Task: estimate the r2SCAN meta-GGA result for La4CNF2 (P2/m, no. 10).
Answer: interband ε2 (0.5 eV) 39, interband ε2 (0.75 eV) 19, interband ε2 (1 eV) 23, interband ε2 (1.25 eV) 9.4, interband ε2 (1.5 eV) 4.2 and interband ε2 (2 eV) 3.7

Q: What does r2SCAN meta-GGA give for thallium hexafluorophosphate (R-3m, no. 166)?
A: The hole mass (in the ab plane) is 1.7 m_e and the hole mass (along c) is 2.5 m_e.

Q: What does r2SCAN meta-GGA give for Y2Cr4Ga3C3 (C2/c, no. 15)?
A: The states at the Fermi level per eV per atom of its element (Y 4d) is 0.25, the states at the Fermi level per eV per atom of its element (Cr 3d) is 0.70, the states at the Fermi level per eV per atom of its element (Ga 4s) is 0.024, the states at the Fermi level per eV per atom of its element (Ga 4p) is 0.18 and the states at the Fermi level per eV per atom of its element (C 2p) is 0.17.

Task: estimate the r²SCAN+U result for Cu3Mn(SeO3)4 (P-1, no. 2).
Answer: mean Bader basin volume (Cu) 9.8 Å³, mean Bader basin volume (Mn) 10.2 Å³, mean Bader basin volume (Se) 12.5 Å³ and mean Bader basin volume (O) 12.3 Å³

Q: What does r²SCAN+U give for MgCo3MnO8 (C2, no. 5)?
A: The energy above hull is 79 meV/atom and the density is 4.80 g/cm³.

Q: What does r²SCAN+rVV10 give for Sr8PdZn2 (C2/m, no. 12)?
A: The nearest neighbours (Zn–Zn) is 2.69 Å, the nearest neighbours (Sr–Pd) is 2.95 Å and the nearest neighbours (Sr–Zn) is 3.23 Å.

Task: estimate the r2SCAN meta-GGA result for Ba4SrIn6 (P-6m2, no. 187) (remark: metallic, and in good metals electrons carry most of the heat).
Answer: bulk over shear modulus 2.23, longitudinal sound speed 2.87 km/s, transverse sound speed 1.52 km/s, mean sound speed 1.70 km/s, Debye temperature 153 K and minimum lattice thermal conductivity 0.30 W/(m K)

Q: What does HSE06 hybrid DFT give for RbTiTe2 (C2/c)?
A: The computed least direct gap is 1.98 eV and the computed band gap with spin-orbit coupling is 1.91 eV.

Task: estimate the r²SCAN+rVV10 result for Tl2InI5 (Cm).
Answer: volume 46 Å³/atom

Task: estimate the r2SCAN meta-GGA result for Ti6TaMo2 (C2/m, no. 12).
Answer: formation energy -0.1 eV/atom

Q: What does r2SCAN meta-GGA give for Ca5YGa6 (Immm)?
A: The absorption of a small sphere in water (400 to 700 nm) is 19 μm²/μm³ and the absorption of a small sphere in water (700 to 1350 nm) is 6.5 μm²/μm³.

Q: What does r2SCAN meta-GGA give for RbThReN4 (P21/m, no. 11)?
A: The computed least direct gap is 2.81 eV and the computed band gap with spin-orbit coupling is 2.70 eV.

Task: estimate the r²SCAN+rVV10 result for NaB6C6N12H30I (R-3, no. 148).
Answer: volume 10 Å³/atom
Experiment gives it a volume of 10.73 Å³/atom (diffraction).

Q: What does r²SCAN+rVV10 give for AuGaTe2 (Ibam, no. 72)?
A: The volume is 29 Å³/atom.

Task: estimate the r2SCAN meta-GGA result for Y3PdSe2 (Fddd, no. 70).
Answer: resistivity times mean free path along worst axis 45.6 ×10⁻¹⁶ Ω m²

Q: What does r2SCAN meta-GGA give for Y2Co3Ni (R-3m)?
A: The elastic constant (C11) is 200 GPa, the elastic constant (C12) is 106 GPa, the elastic constant (C13) is 64.0 GPa, the elastic constant (C33) is 159 GPa, the elastic constant (C44) is 40.5 GPa and the elastic constant (C14) is 9.5 GPa.

Q: What does r2SCAN meta-GGA give for Hf2ZrZn (P2/m)?
A: The reflectance (450 nm) is 56 %, the reflectance (550 nm) is 55 %, the reflectance (633 nm) is 54 % and the reflectance (650 nm) is 55 %.

Task: estimate the r²SCAN shifted to the HSE06 gap+SOC result for Cs2KAt3 (P-3m1, no. 164).
Answer: refractive index at long wavelengths 1.82, electronic permittivity 3.31, refractive index at 589 nm 1.89, birefringence at long wavelengths 0.007, birefringence at 589 nm 0.008 and Abbe number 14

Task: estimate the r2SCAN meta-GGA result for Ni3Te4 (C2/m, no. 12).
Answer: reflectance (450 nm) 46 %, reflectance (550 nm) 61 %, reflectance (633 nm) 68 % and reflectance (650 nm) 69 %

Task: estimate the r²SCAN+rVV10 result for Cu2CdGeTe2Se2 (Fmm2, no. 42).
Answer: band centre from the Fermi level (filled shells, Se 4p) -3.87 eV

Task: estimate the r2SCAN meta-GGA result for PbBiF5 (P1).
Answer: mean electron effective mass 1.30 m_e

Q: What does r2SCAN meta-GGA give for niobium diantimonide (I4/mcm, no. 140)?
A: The interband ε2 (0.5 eV) is 54, the interband ε2 (0.75 eV) is 24, the interband ε2 (1 eV) is 13, the interband ε2 (1.25 eV) is 11, the interband ε2 (1.5 eV) is 15 and the interband ε2 (2 eV) is 22.

Task: estimate the r2SCAN meta-GGA result for CuCr4SnSe8 (F-43m, no. 216).
Answer: elastic constant (C11) 95.4 GPa, elastic constant (C12) 56.3 GPa and elastic constant (C44) 30.2 GPa

Task: estimate the r2SCAN meta-GGA result for HfRhZn (Cmcm, no. 63).
Answer: elastic constant (C44) 70.7 GPa, elastic constant (C55) 98.0 GPa and elastic constant (C66) 59.6 GPa

Q: What does r²SCAN+rVV10 give for Sn2NbCl8 (C2/m, no. 12)?
A: The electron mass (at 19° from [10−1]) is 2.2 m_e, the electron mass (at 19° from [101]) is 3.6 m_e and the electron mass (along b) is 5.3 m_e.

Task: estimate the r2SCAN meta-GGA result for Ce3NiPt2Pb2Sn (Amm2, no. 38).
Answer: nearest neighbours (Ni–Sn) 2.67 Å, nearest neighbours (Ni–Pb) 2.82 Å, nearest neighbours (Pt–Sn) 2.90 Å and nearest neighbours (Ce–Pt) 3.04 Å

Q: What does r2SCAN meta-GGA give for CaPdAl3 (Pnma)?
A: The electrons per atom (filled shells, Pd 4d) is 9.3, the band centre from the Fermi level (filled shells, Pd 4d) is -4.36 eV, the electrons per atom (filled shells, Al 3p) is 2.4 and the band centre from the Fermi level (filled shells, Al 3p) is -3.02 eV.

Task: estimate the r²SCAN+rVV10 result for Ba2NiIrSi2 (P-4m2).
Answer: interband ε2 (3 eV) 9.0 and interband ε2 (5 eV) 5.1

Q: What does r2SCAN meta-GGA give for ZrCu2As2 (P-3m1, no. 164)?
A: The formation energy is -0.6 eV/atom.

Q: What does r²SCAN+rVV10 give for C8H10N8O4Zn2 (C2/c)?
A: The nearest neighbours (N–H) is 1.01 Å, the nearest neighbours (C–H) is 1.08 Å, the nearest neighbours (C–O) is 1.25 Å, the nearest neighbours (C–N) is 1.31 Å and the nearest neighbours (Zn–O) is 1.96 Å.

Task: estimate the r2SCAN meta-GGA result for Y6Ru5Au (Immm, no. 71).
Answer: plasma frequency 5.07 eV, rms Fermi velocity 6.21 ×10⁵ m/s, resistivity times mean free path 12.5 ×10⁻¹⁶ Ω m², lowest plasma frequency 5.06 eV, highest plasma frequency 5.07 eV and resistivity times mean free path along best axis 12.4 ×10⁻¹⁶ Ω m²

Task: estimate the r²SCAN+rVV10 result for Pd4SnTe5 (C2/m, no. 12).
Answer: unscreened plasma energy of free electrons 3.71 eV, least unscreened plasma energy over polarisations 2.53 eV, lowest plasmon 16.58 eV, plasmonic quality −ε1/ε2 at 633 nm 0.23, sunlight absorbed by an opaque piece 39 % and daylight through a 10 nm film 23 %